* perovskite ZnKF3 (space group Pm-3m): r2SCAN unit-cell parameter a 4.046 angstrom, density 4.047 g/cm3, average nearest-neighbour interatomic distance 2.191 angstrom; vs experiment: a = 4.058 Å (cubic perovskite), density 4.024 g/cm³ (cubic perovskite, 295 K, X-ray density)
* Sr2LiNa3O4 (space group Cm), -2% biaxial strain in the (100) plane: r2SCAN unit-cell parameter a 14.18 angstrom, b-axis lattice constant 3.581 angstrom, cell parameter along the c axis 6.219 angstrom, density 3.681 g/cm3, average nearest-neighbour interatomic distance 2.226 angstrom, shortest center-to-vertex distance in the O coordination polyhedron 1.943 angstrom
* MoSrF6 (space group P312), +1.6% biaxial strain in the (11-20) plane: HSE06 unit-cell parameter a 5.510 angstrom, cell parameter along the c axis 5.415 angstrom, density 3.531 g/cm3, average nearest-neighbour interatomic distance 2.010 angstrom, shortest center-to-vertex distance in the Sr coordination polyhedron 2.408 angstrom, longest center-to-vertex distance in the Sr coordination polyhedron 2.473 angstrom
* Cr2B (space group I4/mcm): r2SCAN unit-cell parameter a 5.109 angstrom, cell parameter along the c axis 4.244 angstrom, density 6.883 g/cm3, average nearest-neighbour interatomic distance 2.161 angstrom, mean interatomic distance between chromium and its 15 nearest neighbouring atoms 2.511 angstrom; vs experiment: a = 5.18, c = 4.32 Å (CuAl2 type), density 6.53 g/cm³ (CuAl2 type, theoretical (X-ray) density)
* PtRuO4 (space group Cmmm), -1.2% biaxial strain in the (001) plane: r2SCAN unit-cell parameter a 6.306 angstrom, b-axis lattice constant 6.315 angstrom, cell parameter along the c axis 3.160 angstrom, density 9.505 g/cm3, average nearest-neighbour interatomic distance 1.948 angstrom, shortest center-to-vertex distance in the Ru coordination polyhedron 1.926 angstrom
* AuAg2In (space group I-4m2): r2SCAN unit-cell parameter a 4.264 angstrom, cell parameter along the c axis 8.070 angstrom, density 11.94 g/cm3, average nearest-neighbour interatomic distance 2.935 angstrom
* PdFeMn2 (space group Pmm2), at 4 GPa: r2SCAN (remark: doubtful: the cells may be in different spin or electronic states, so their differences needn't come from the stated change) unit-cell parameter a 2.741 angstrom, b-axis lattice constant 4.452 angstrom, cell parameter along the c axis 4.631 angstrom, density 7.996 g/cm3, average nearest-neighbour interatomic distance 2.631 angstrom, mean Pd-site bond distance (CN = 12) 2.724 angstrom
* H-phase AlTi2N: r2SCAN unit-cell parameter a 2.978 angstrom, cell parameter along the c axis 13.61 angstrom, density 4.345 g/cm3, average nearest-neighbour interatomic distance 2.263 angstrom, shortest center-to-vertex distance in the Al coordination polyhedron 2.821 angstrom, longest center-to-vertex distance in the Al coordination polyhedron 2.978 angstrom; vs experiment: a = 2.999, c = 13.65 Å, density 4.3 g/cm³ (hexagonal H phase, calculated from lattice parameters)
* ZrTl2Cl4IBr (space group Cm): r2SCAN unit-cell parameter a 13.17 angstrom, b-axis lattice constant 7.182 angstrom, cell parameter along the c axis 7.343 angstrom, density 4.867 g/cm3, average nearest-neighbour interatomic distance 2.727 angstrom, conventional unit-cell parameter β 123.5 deg
* AgMoFr2I6 (space group Fm-3m): HSE06 unit-cell parameter a 11.80 angstrom, density 5.703 g/cm3, average nearest-neighbour interatomic distance 3.120 angstrom
* cubic spinel Ge3N4: r2SCAN unit-cell parameter a 8.215 angstrom, density 6.563 g/cm3, average nearest-neighbour interatomic distance 1.921 angstrom, mean interatomic distance between germanium and its 4 nearest neighbouring atoms 1.958 angstrom; vs experiment: a = 8.213 Å (γ, spinel), density 6.57 g/cm³ (γ, spinel)
* Ag10InSn (space group C2/m), +1.5% biaxial strain in the (001) plane: r2SCAN unit-cell parameter a 8.622 angstrom, b-axis lattice constant 8.606 angstrom, cell parameter along the c axis 6.270 angstrom, density 9.973 g/cm3, average nearest-neighbour interatomic distance 2.889 angstrom, shortest center-to-vertex distance in the Sn coordination polyhedron 2.926 angstrom